Calculated properties

Calculations on Ca2Ti6O11N2 (Cm) with r²SCAN yield an average partial charge on calcium by Bader partitioning of 1.66 e, an average partial charge on titanium by Bader partitioning of 2.25 e, an average partial charge on oxygen by Bader partitioning of -1.26 e and an average partial charge on nitrogen by Bader partitioning of -1.46 e.

With r²SCAN, we obtain for Co2Sn3Se3 (R-3) an energy spacing of the two uppermost valence bands of 0.41 eV.

Calculations on FeCo3Sb12 (R-3) with r²SCAN yield a mean Fe Bader volume of 13.5 Å³, a mean Co Bader volume of 13.7 Å³ and a mean Sb Bader volume of 26.6 Å³.

With GW (G0W0@r²SCAN), we obtain for ErBi2O4Br (P4/mmm) (remark: 4f levels left out) a calculated E_gap of 2.8 eV.

Calculations on K3Tl3HgBr8 (R-3m) with r²SCAN+rVV10 yield a CBM effective mass of 1.10 m_0.

Calculations on TlBS2 (R-3m) with r²SCAN yield an elastic stiffness constant C11 of 57.1 GPa, an elastic stiffness constant C12 of 12.1 GPa, an elastic stiffness constant C13 of 6.8 GPa, an elastic stiffness constant C33 of 37.4 GPa, an elastic stiffness constant C44 of 4.8 GPa and an elastic stiffness constant C14 of -2.4 GPa.

With r²SCAN+rVV10 shifted to the HSE06 gap, we obtain for SO2ClF (Pca2_1) a long-wavelength limit of the optical refractive index n∞ of 1.58, a high-frequency dielectric constant ε∞ of 2.51, a n at 589 nm of 1.60, a double refraction at long wavelengths of 0.088, a Δn at 589 nm of 0.094 and a Vd of 59.

With r²SCAN, we obtain for CeMg2P2 (P-3m1) a calculated E_gap of 0.0 eV.

With HSE06, we obtain for ThPuCl6 (R-3) a calculated lowest direct bandgap of 1.35 eV.

Calculations on AgAu5Zn6 (Immm) with r²SCAN yield an unscreened free-carrier plasma energy ħω_p of 8.47 eV, a minimum unscreened plasma energy over polarizations of 8.29 eV, a negative of the ratio of the real to the imaginary part of the permittivity at 633 nm of 1.2, a solar absorptance of an opaque sample of 18 %, a luminous transmittance T_lum for a 10 nm thin film of 30 % and a hyperbolic bandwidth of 0.00 eV.

With r²SCAN, we obtain for strontium yttrium niobate (C2/m) a V/N of 14 Å³/atom. Measurements on Sr2YNbO6 (P21/c) find a volume of 14.05 Å³/atom (293 K, diffraction).

Calculations on Mg2CoRhSb2 (Ibam) with r²SCAN yield a shear modulus μ of 40.9 GPa, a Young's modulus E of 106 GPa, a ν of 0.29, a ρ of 6.64 g/cc, a bulk modulus B of 84.4 GPa and a universal anisotropy index A^U of 0.55.

With r²SCAN + SOC, we obtain for ammonium aluminum carbonate hydroxide (Pnma) a valence-band spin splitting Δv of 0.00 meV, a valence-band spin-splitting strength αv of 0.00 eV Å, a conduction-band spin splitting of 0.00 meV and a CB spin-splitting coefficient α of 0.00 eV Å.

With r²SCAN, we obtain for Cu6Au5Ge (Immm) a plasma frequency of 6.17 eV, a root-mean-square Fermi velocity of 8.78 ×10⁵ m/s, a resistivity–mean free path product (ρλ) of 12.0 ×10⁻¹⁶ Ω m², a lowest free-carrier plasma energy of 5.39 eV, an ωp,max of 6.65 eV and a resistivity scaling figure of merit ρλ for the best axis of 10.2 ×10⁻¹⁶ Ω m².

With r²SCAN+rVV10, we obtain for C32H28N4NiO8 (P-1) a spontaneous magnetization of 0.033 T.

Calculations on Zr2O (P312) with r²SCAN yield an unscreened free-carrier plasma energy ħω_p of 2.13 eV, a minimum unscreened plasma energy over polarizations of 1.36 eV, a lowest plasmon energy ħω_pl of 14.94 eV, a solar absorptance of an opaque sample of 47 %, a luminous transmittance T_lum for a 10 nm thin film of 23 % and a hyperbolic bandwidth of 0.00 eV.

Calculations on the 197Au Mössbauer spectrum of TiCu4Au (F-43m) with r²SCAN yield a QS(Au) of 0.00 mm/s.

With r²SCAN shifted to the HSE06 gap, we obtain for BaCu2ZrS4 (I222) a real part of the refractive index for E ∥ a at 589 nm of 2.69, a refractive index nb at 589 nm of 2.65 and a refractive index along the c axis at 589 nm of 2.78.

With r²SCAN+rVV10, we obtain for CsRbInBr3 (Cmmm) a ΔHf of -1.5 eV atom⁻¹.

Calculations on La2Rh2Sn (Immm) with r²SCAN yield a L* value of 75, an a* value of 2, a CIE b* of 1 and a C* of 2.

With r²SCAN, we obtain for Y2AuZn4Al3 (P-4m2) an average partial charge on yttrium by Bader partitioning of 1.66 e, an average partial charge on gold by Bader partitioning of -1.39 e, an average partial charge on zinc by Bader partitioning of -1.09 e and an average partial charge on aluminum by Bader partitioning of 0.80 e.

With HSE06, we obtain for Sr2ZnSnS5 (Cmc2_1) a calculated E_gap of 1.5 eV.

With r²SCAN, we obtain for VRh4Zn3 (R-3m) an average partial charge on vanadium by Bader partitioning of 1.31 e, an average partial charge on rhodium by Bader partitioning of -0.64 e and an average partial charge on zinc by Bader partitioning of 0.42 e.

Calculations on dinickel germanide (P6_3/mmc) with r²SCAN yield an Im ε_inter at ħω = 0.5 eV of 28, an Im ε_inter at ħω = 0.75 eV of 17, an Im ε_inter at ħω = 1 eV of 21, an Im ε_inter at ħω = 1.25 eV of 25, an Im ε_inter at ħω = 1.5 eV of 19 and an Im ε_inter at ħω = 2 eV of 14.

With r²SCAN, we obtain for ZrMo2B4 (Immm) an Im ε_inter at ħω = 0.5 eV of 68, an Im ε_inter at ħω = 0.75 eV of 48, an Im ε_inter at ħω = 1 eV of 42, an Im ε_inter at ħω = 1.25 eV of 31, an Im ε_inter at ħω = 1.5 eV of 25 and an Im ε_inter at ħω = 2 eV of 24.

With r²SCAN, we obtain for Ag3Ga11 (Cm) an Ag 4d projected DOS at the Fermi level (states/eV per Ag atom) of 0.045, a Ga 4s projected DOS at the Fermi level (states/eV per Ga atom) of 0.061 and a Ga 4p projected DOS at the Fermi level (states/eV per Ga atom) of 0.20.

Calculations on Sc4Au3Ga (R-3m) with r²SCAN yield a shear modulus μ of 39.3 GPa, a Young's modulus E of 105 GPa, a ν of 0.34, a ρ of 9.05 g/cc, a bulk modulus B of 108 GPa and a universal anisotropy index A^U of 1.0.

With r²SCAN, we obtain for Zr3TiO (Pm-3m) a L* value of 82, an a* value of -1, a CIE b* of 2 and a C* of 2.

With r²SCAN+U, we obtain for TlBi2NiO6 (R3) a NV (300 K) of 7.3e+20 cm⁻³, a spacing between the uppermost valence band and the next one of like spin of 0.18 eV and an absolute VBM↑–VBM↓ separation of 0.14 eV.

Calculations on Cs3PuBr7 (Cm) with r²SCAN+rVV10 yield an energy above the convex hull of 73 meV atom⁻¹, an E_coh of 3.35 eV atom⁻¹, a ρ of 4.42 g/cc and a formation energy with SOC of -1.869 eV atom⁻¹.

With r²SCAN+rVV10, we obtain for Rb3K2BaBr6 (C2/m) an unscreened free-carrier plasma energy ħω_p of 1.83 eV, a minimum unscreened plasma energy over polarizations of 1.33 eV, a lowest plasmon energy ħω_pl of 1.43 eV, an interband threshold energy Eib of 5.89 eV, a width of the transparency window above the plasmon of 4.47 eV and a solar absorptance of an opaque sample of 83 %.

Calculations on K3ScU2S6 (C2/m) with HSE06 yield a calculated lowest direct bandgap of 0.60 eV.